Computed values

Calculations on copper diphosphide in P2₁/c, No. 14 with r2SCAN meta-GGA yield a calculated least direct gap of 1.02 eV.
Calculations on the (110) sodium tetrachloroindate surface in Pbcn, No. 60 with r2SCAN+rVV10 yield an ionization potential of 7.81 eV.
With r2SCAN meta-GGA, we obtain for double perovskite strontium zinc tungstate in P2₁/c, No. 14 a volume of 12.5 Å³ per atom. When it is measured, the volume is 12.52 Å³/atom (diffraction).
With r2SCAN+rVV10, we obtain for CaGeN₂ in I4̄2d, No. 122 a share of the equilibrium shape on {001} of 1 %.
With r2SCAN meta-GGA, we obtain for the (103) Zn₆GeSi₂Se₁₂ surface in I4̄2m, No. 121 a surface energy of 0.31 J/m².
Calculations on Rb₂KGdI₆ in C2, No. 5 with r2SCAN+rVV10 (remark: the magnetic order is undecided) yield a largest atomic moment of 7.00 μB, a magnetisation of 0.17 T and a lead of parallel spins over the best other order of 0.0 meV per magnetic atom.
Calculations on Ta2AlC MAX phase in P63/mmc with r2SCAN meta-GGA yield an energy of formation of -0.59 eV per atom.
With r2SCAN+rVV10, we obtain for the (230) surface of Ag2ZnGeS4 in Pmn21 a surface energy of 0.47 J/m².
With r2SCAN meta-GGA, we obtain for lutetium pyrogermanate in C2/m, No. 12 a density of 6.76 g/cm³, an energy above competing phases of 28 meV/atom and a cohesive energy of 6.11 eV/atom.
With HSE06 hybrid DFT, we obtain for wolframite-type ScTaO4 in P2/c a calculated band gap of 5.83 eV.
Calculations on the (100) Ba₃TlN surface in C2/m, No. 12 with r2SCAN meta-GGA yield a work function of 2.52 eV.
Calculations on LaSc2Si4 in Immm with r2SCAN meta-GGA yield an energy of formation of -0.76 eV per atom.
With r2SCAN meta-GGA, we obtain for LaPr₁₇Dy₆O₃₆ in P1, No. 1 a volume of 17.1 Å³ per atom.
Calculations on SrPd6As4 in P-6m2 with RPBE (remark: −1.36 eV and −0.89 eV on other faces) yield an adsorption energy of CO by RPBE of -1.08 eV.
With r2SCAN meta-GGA, we obtain for Mn₂AlCr₃S₈ in R3̄m, No. 166 a net moment of 0.00 μB per atom.
Calculations on Sr₂Ir₂Ge in C2/c, No. 15 with r2SCAN meta-GGA yield a density of 9.17 g/cm³, an energy above competing phases of -5 meV/atom, a cohesive energy of 4.90 eV/atom and a states at Fermi level of 0.21 per eV per atom.
With r2SCAN meta-GGA, we obtain for Zr₃VFe₈ in P3m1, No. 156 a density of 7.38 g/cm³, an energy above competing phases of 49 meV/atom, a cohesive energy of 5.05 eV/atom and a states at Fermi level of 0.78 per eV per atom.
Calculations on PrPt₂Si in Pnma, No. 62 with r2SCAN meta-GGA yield an energy of formation of -1.14 eV per atom.
Calculations on RbK2BiSe3 in P213 with r2SCAN+rVV10 yield an energy of formation of -1.14 eV per atom.
With r2SCAN meta-GGA, we obtain for the (210) Ba₂CaIrO₆ surface in Fm3̄m, No. 225 a surface energy of 1.23 J/m².
With r2SCAN+rVV10, we obtain for Pb2SiSe4 in P21/c a volume of 28.4 Å³ per atom. Experiment gives Pb2SiSe4 (P21/c) a volume of 27.97 Å³/atom (diffraction).
With r2SCAN meta-GGA, we obtain for the (101) MoBe₁₂ surface in I4/mmm, No. 139 an adsorption energy of whole H2 in r2SCAN of -0.89 eV.
With HSE06 hybrid DFT, we obtain for Ho₃SbO₇ in Cmcm, No. 63 (remark: 4f levels left out) a calculated least direct gap of 5.05 eV and a calculated band gap with spin-orbit coupling of 4.73 eV.
Calculations on RbTiWO₅F in Ima2, No. 46 with HSE06 hybrid DFT yield a calculated band gap of 4.38 eV.